Calculated properties

| Formula | Symmetry | System | Method | Work function Φ [eV] | expt. |
|---|---|---|---|---|---|
| NbMn | Pm-3m | (2 1 0) slab, no spin | DFT-r2SCAN | 4.02 | - |
| TlMo3Te3 | P63/m | (10-10) slab | r2SCAN+rVV10 | 3.84 | - |
| Zr3CAs | Cmcm | (1 3 0) slab | DFT-r2SCAN | 3.66 | - |
| PtAs | P63/mmc | (11-20) slab | DFT-r2SCAN | 4.98 | - |
| ZrAg2Si2 | I4/mmm | (1 1 0) slab | DFT-r2SCAN | 4.46 | - |
| Ni2HfGe | Cmcm | (1 3 0) slab, no spin | DFT-r2SCAN | 4.54 | - |
| Zr4Cu3 | I4/mmm | (0 0 1) slab | DFT-r2SCAN | 3.99 | - |
| La3Sn | Pm-3m | (1 1 1) slab | DFT-r2SCAN | 3.11 | - |
| MnGaAl2 | I4/mmm | (111) surface | DFT-r2SCAN | 4.24 | - |
| Pb3Se4 | R-3m | (11-23) slab | r2SCAN+rVV10 | 4.69 | - |
| L12 MnPd3 | - | (2 2 1) slab | DFT-r2SCAN | 4.59 | - |
| LaAg3Au | P21/m | (100) surface | DFT-r2SCAN | 3.74 | - |
| hcp Sc | P63/mmc | (10-10) surface | r2SCAN+rVV10 | 3.67 | Sc (P63/mmc): work function 3.5 eV |
| dititanium nitride (Ti2N) | P-31m | (10-11) slab | DFT-r2SCAN | 2.96 | - |
| Co10GaB3 | Fm-3m | (1 0 0) slab | DFT-r2SCAN | 4.69 | - |
| Ta2Mn3Ir | R-3m | (10-17) slab | DFT-r2SCAN | 4.05 | - |